sX-LDA predicts that a neutral vacancy on the Hg sublattice (V_{Hg}) (site 1 of 3) in ordered HgSe0.75Te0.25 (Pmn21, #31) (32-atom cell) has a maximum spin magnetic moment on a single atom of 0.141 μB.

HSE06 gives the SrLa4 (1 0 1) surface (I4/mmm, #139) (11.0 Å film) (remark: doubtful) an electronic density of states near the Fermi level (within about 0.2 eV) of 1.456 states/eV per atom.

r²SCAN gives the ZrAuCu (1 0 0) surface (I4mm, #107) (5.1 Å film) an avg. NN distance rNN of 2.705 angstrom, a z_max − z_min of the slab's atomic positions of 3.424 angstrom and a minimum distance between any two atoms of 2.690 angstrom.

r²SCAN gives ordered CrTa0.5Nb0.5F6 (I4/mmm, #139) a V/N of 16 Å³/atom.

r²SCAN+SOC predicts that Sr3Zn3Ga (P-1, #2) has an electronic density of states near the Fermi level (within about 0.4 eV) of 0.624 states/eV per atom.

r²SCAN+D3(BJ)-ATM gives the KClF2 (11-20) surface (R-3m, #166) (13.0 Å film) a theoretical band gap of 3.6 eV.

r²SCAN gives a H dopant on a N site (H_{N}) (site 2 of 3) in Hf4N3 (R3m, #160) (16.7% H) (remark: doubtful: the average over energy may be far from the value at the Fermi level itself, and can even change the other way) an electronic density of states near the Fermi level (within about 0.4 eV) of 0.435 states/eV per atom.

sX-LDA gives potassium bismuth sulfide (P-3m1, #164) a theoretical band gap of 1.5 eV. Measurements on KBiS2 (R-3m) find a band gap of 1.55 eV (powder, diffuse reflectance).